formula & symmetry & system & theory & remark & result & experimental value \\
\hline
GeS & - & 2D form & PBE & doubtful: it relaxed to a cell whose proportions differ from the given one's by over 8% & conduction band minimum below the vacuum level 3.33 eV & - \\
TiSiO4 & Cmmm, orthorhombic & +0.8% uniaxial strain along [100] & HSE06 & - & calculated smallest direct gap 2.648 eV & - \\
nevskite (BiSe) & P-3m1 & -2.4% biaxial strain in the (0001) plane & SevenNet-l3i5+D3(BJ) (machine-learned potential) & - & energy relative to the unstrained structure 5.144 meV atom⁻¹; average in-plane stress (tensile positive) -1.185 GPa & - \\
Zn6S5Se & P3m1, trigonal & -3% biaxial strain in the (0001) plane, other dimensions held & PBEsol & - & average nearest-neighbor distance 2.282 Å; shortest Se nearest-neighbour distance 2.349 Å; longest Se bond length in the first coordination shell 2.393 Å & - \\
BiVO4 & Cmmm & - & PBE & - & bulk elastic modulus 150 GPa & BiVO4 (C2/c): bulk modulus = 150 GPa \\
BeS & Fm-3m, cubic & - & PET-OMAD-S+D3(BJ) (machine-learned potential) & - & energy relative to zinc blende 459.0 meV atom⁻¹ & - \\
TaW2MoS8 & Pmm2 & +0.8% uniaxial strain along [100] & GFN1-xTB (tight binding) & - & cell volume per atom 17.1 A^3/atom & - \\
Pb2TeO5 & C2/m, monoclinic & - & PBE & - & hole effective mass mh* harmonically averaged over directions 1.424 m0 & - \\
AlGa3As4 & Cm, monoclinic & -4.5% biaxial strain in the (010) plane & LDA & - & cell volume per atom 21.1 A^3/atom & - \\
AlInSe3 & P6_3/mmc, hexagonal & - & PBE+D3(BJ) & - & bulk elastic modulus 64 GPa & - \\
Ni6Fe5Mn & P4/mmm, tetragonal & - & MEAM (force field) & - & min. optical phonon freq. at Γ (imag. as negative) 44.64 cm^-1 & - \\
W2Se3Te & P3m1, trigonal & P3m1 order with 15% unlike pairs & PET-MAD-S 1.6 (machine-learned potential) & doubtful: it includes the strain energy of another functional's geometry & E_rel (reference: P3m1 ordering, 6% unlike pairs) -0.067 meV atom⁻¹ & - \\
Sn2Cu3Ni3 & Pm, monoclinic & +1% uniaxial strain along [100] & PBEsol & - & near-Fermi-level density of states (DOS, window half-width ≈ 0.2 eV) 0.500 states/eV per atom; energy relative to the unstrained structure 0.454 meV atom⁻¹; axial stress under uniaxial loading (tensile positive) 1.112 GPa & - \\
Cd2I3Cl & R-3m & - & r2SCAN+D3(BJ) & doubtful: it includes the strain energy of another functional's geometry & formation energy per atom -1.04 eV/atom & - \\
Sn2Au7Rb4 & R-3m, rhombohedral & +1.5% uniaxial strain along [0001] & r²SCAN & - & lattice parameter a 6.819 Å; c-axis length 29.63 Å; crystal density 8.175 g/cm3; average nearest-neighbor distance 2.950 Å; shortest Rb nearest-neighbour distance 3.640 Å; longest Rb bond length in the first coordination shell 4.451 Å & unstrained Sn2Au7Rb4 (R-3m): a = 6.801, c = 29.09 Å (single crystal, single-crystal X-ray diffraction) \\
Zr10SiAsSb6 & P-31m & +2% uniaxial strain along [0001] & LDA & - & near-Fermi-level density of states (DOS, window half-width ≈ 0.4 eV) 0.506 states/eV per atom; energy relative to the unstrained structure 4.310 meV atom⁻¹; axial stress under uniaxial loading (tensile positive) 3.253 GPa & - \\
BiRu4P & P4mm, tetragonal & - & PET-OMat-S (machine-learned potential) & - & bulk elastic modulus 147 GPa & - \\
SiGe & P3m1, trigonal & - & GW (G0W0 from PBE) & - & calculated smallest direct gap 0.898 eV & - \\
InSe & F-43m, cubic & - & PBE+D3(BJ) & - & crystal density 4.677 g/cm3; average nearest-neighbor distance 2.817 Å; lattice parameter a 6.504 Å; smallest separation between any indium atom and another atom 2.817 Å & InSe (phase not stated): density = 5560 kg/m³, or 5.56 g/cm³ \\
Ni3IrGeSi3 & Pm, monoclinic & -0.75% biaxial strain in the (001) plane & PBEsol & - & lattice parameter a 5.187 Å; unit cell dimension b 3.365 Å; c-axis length 5.850 Å; crystal density 8.542 g/cm3; average nearest-neighbor distance 2.313 Å; shortest Ge nearest-neighbour distance 2.304 Å & - \\
TaInSr2O6 & P4/mmm, tetragonal & - & r²SCAN & doubtful & electron effective mass 0.47 m0 & - \\
Co & Fm-3m, cubic & - & r²SCAN & - & Debye temperature derived from elastic moduli 511.8 K & Debye temperature = 410 K (cubic) \\
MoWV2S8 & P-6m2, hexagonal & -3% biaxial strain in the (0001) plane & LDA & - & calculated bandgap 0.00 eV & - \\
chalcopyrite MgSiP2 & - & +3% biaxial strain in the (001) plane & mBJ & - & hole effective mass mh* harmonically averaged over directions 0.416 m0 & - \\
Fe5B2Ge & I4/mcm & - & PBE & - & lattice parameter a 5.551 Å; c-axis length 10.57 Å & - \\
Al4PAs2Sb & Pm, monoclinic & - & PET-OMAD-S (machine-learned potential) & - & bulk elastic modulus 66 GPa & - \\
Bi3Ni4Sb & P-6m2, hexagonal & - & PET-MAD-S 1.6 (machine-learned potential) & - & cell volume per atom 18.8 A^3/atom & - \\
InN & - & +3.6% shear strain between [0001] and [1-100] & GFN1-xTB (tight binding) & without LO-TO splitting & maximum zone-center phonon frequency (no LO-TO splitting) 432 cm^-1 & InN (F-43m): highest zone-centre phonon = 457 cm⁻¹ (film, Raman scattering) \\
NiTi2HfSi4 & Pm, monoclinic & at 10 GPa & PBEsol & - & ΔV/V -7.192 % & - \\
Mo2S3Te & P3m1, trigonal & -4.5% biaxial strain in the (0001) plane, other dimensions held & r2SCAN+D3(BJ) & - & calculated smallest direct gap 1.115 eV & - \\
SnSeS & P1, triclinic & - & LDA & - & cell volume per atom 23.1 A^3/atom & - \\
HfN & Fm-3m & on the lattice of InN & PET-OMat-S (machine-learned potential) & - & bulk elastic modulus 161 GPa & unstrained HfN (rock salt, Fm-3m): bulk modulus = 306 GPa (from single-crystal elastic constants) \\